Computed values

formula  space group  functional  volume [Å³/atom]  observed
tetragonal ScCoC2  #129  r2SCAN meta-GGA  10.0  -
Ti4Mo2CoNi  I4/mmm  MS-PBEl  14.5  -
monoclinic Ca4S3OCl4  #5  HSE06+D3  22.8  -
monoclinic Na2Be5Zn3P6  #8  DFT (PBEsol)  15.7  -
cubic ZrRuFeSn  #215  HSE06 hybrid DFT  15.7  -
tetragonal MoCoNi2Si5  #119  DFT (PBEsol)  13.2  -
Ba2HoTaO6  I4/m  DFT (PBEsol)  14.7  -
tetragonal Nb4Ru4CN3  #107  PET-OMat-S (machine-learned potential)  12.3  -
hexagonal TiPdIn  #194  PET-OMAD-S (machine-learned potential)  16.8  -
CuHgSI  Pna21  DFT (PBEsol)  25.4  volume = 26.11 Å³/atom (diffraction)
Os2SiGe  P21  r2SCAN meta-GGA  14.2  -
MnCo4Al5  P4/mmm  DFT (PBEsol)  11.5  -
hexagonal Ca3IrIn3Ge2  #189  PET-OMAD-S (machine-learned potential)  22.2  -
hexagonal ScZn2  #191  r2SCAN meta-GGA  17.1  -
Ga4AsPSb2  P-1  MACE-MPA-0 (machine-learned potential)  20.9  -
tetragonal TiW4  #87  DFT (PBEsol)  15.6  -
CoGeTe  Pbca  r2SCAN+rVV10  17.5  -
triclinic Ge4Se5O3  #1  MACE-MPA-0 (machine-learned potential)  24.1  -
orthorhombic Ni5AgAu2In16  #23  r2SCAN meta-GGA  19.7  -
Pd8BiP3  Cm  DFT (PBEsol)  15.6  -
Ta2CrSe6  C2/m  rVV10  23.2  -
orthorhombic calcium fluoride hydride  #26  SevenNet-l3i5+D3(BJ) (machine-learned potential)  12.0  -
orthorhombic Sc2SiSe  #63  r2SCAN+SOC  19.2  -
orthorhombic Sc2ZrN3  #71  r2SCAN meta-GGA  11.6  -
Cu3Au-type Pt3Pb  -  DFT (PBEsol)  16.8  volume = 16.71 Å³/atom (diffraction)
hexagonal CaY2Cu6  #191  r2SCAN meta-GGA  18.5  -
Zn2ZrGe2  Cmcm  r2SCAN meta-GGA  16.5  -
trigonal PdAu3Sn6  #156  DFT (PBEsol)  23.2  -
monoclinic K2PbSn2Se4  #12  HSE06 hybrid DFT  31.7  -
monoclinic dibarium trisilicate  #14  SevenNet-0+D3(BJ) (machine-learned potential)  15.9  volume = 15.64 Å³/atom (diffraction)
monoclinic Ga6PSb5  #5  HSE06 hybrid DFT  27.3  -
tetragonal BaAu2AlSn  #129  SOGGA11  24.8  -